First-principles data

Within r2SCAN meta-GGA, MnFe<sub>6</sub>Co<sub>5</sub> [Cmmm] is found to have a d ln M/d ln V of 0.51 and an inverse volume compressibility of 182 GPa.

Within r2SCAN meta-GGA, Hf3VRh2 [P4/mmm] is found to have a d ln M/d ln V of 1.80 and an inverse volume compressibility of 159 GPa.

L21 Cu<sub>2</sub>MnAl was studied in r2SCAN meta-GGA, where its d ln M/d ln V equals 0.46 and its inverse volume compressibility equals 131 GPa. Measurements on Cu2MnAl (Fm-3m) find a bulk modulus of 109.9 GPa (300 K, from the elastic constants measured by Michelutti et al.).

Within r2SCAN meta-GGA, Sc<sub>2</sub>Co<sub>2</sub>Ga<sub>3</sub> [C2/m] is found to have a d ln M/d ln V of 9.20 and an inverse volume compressibility of 111 GPa.

NdMgNi<sub>4</sub>H<sub>4</sub> [Pmn2<sub>1</sub>] was studied in r2SCAN meta-GGA (remark: 4f moments left out), where its d ln M/d ln V equals 2.30 and its inverse volume compressibility equals 118 GPa.

Within r2SCAN meta-GGA, FeCo<sub>6</sub>Ga<sub>5</sub> [Cmmm] is found to have a d ln M/d ln V of 1.29 and an inverse volume compressibility of 181 GPa.

Within r2SCAN meta-GGA, VPd2Au [P4/mmm] is found to have a d ln M/d ln V of 1.67 and an inverse volume compressibility of 163 GPa.

Y<sub>2</sub>Mn<sub>3</sub>Al [R-3m] was studied in r2SCAN meta-GGA, where its d ln M/d ln V equals 0.61 and its inverse volume compressibility equals 63.6 GPa.